At the r2SCAN level, TiNbMo2 in Imm2 shows a calculated band gap of 0.00 eV.
At the HSE06@PBE level, Cs3ZnCl5 in I4/mcm shows a calculated band gap of 5.86 eV.
According to PBE0@PBE, CaPb2Zr3O9 in Amm2 has a calculated band gap of 5.14 eV.
At the GLLB-SC level, ordered Ga0.5In0.5P in P3m1 shows a calculated band gap of 1.39 eV. In the lab, Ga0.5In0.5P (alloy, F-43m) shows a band gap of 1.9 eV (295 K).
According to HSE06, a two-dimensional structure of SnGeS2Se2 has a calculated band gap of 1.11 eV.
According to PBE, ordered Pt2Ge0.5Si0.5 in P-6m2 has a calculated band gap of 0.00 eV.
At the HSE06@PBE level, CaGa2P2 in P63/mmc (+2.4% biaxial strain in the (0001) plane) (remark: doubtful: the step to a band edge, which was taken from another method's bands, may not hold here) shows a calculated band gap of 0.60 eV.
At the LDA level, ScInAl2N4 in P3m1 (on the lattice of ScGaAl2N4) shows a calculated band gap of 1.82 eV.
At the r2SCAN level, In3GaP4 in Pmm2 (+1.5% biaxial strain in the (001) plane) shows a calculated band gap of 1.16 eV. When In0.75Ga0.25P (P63mc) is measured, the band gap is 1.6 eV (nanostructure, 10 K, photoluminescence assigned to band-to-band emission).
According to LAK, Ba2TiSnO6 in P4/mmm (biaxially strained by +1% in the (001) plane) has a calculated band gap of 2.37 eV.
According to PBEsol, CaNiGeH in P4/nmm (biaxially strained by -1% in the (100) plane) has a calculated band gap of 0.00 eV.
According to PBE, TaW6 in I4/mmm (-0.75% biaxial strain in the (001) plane) has a calculated band gap of 0.00 eV.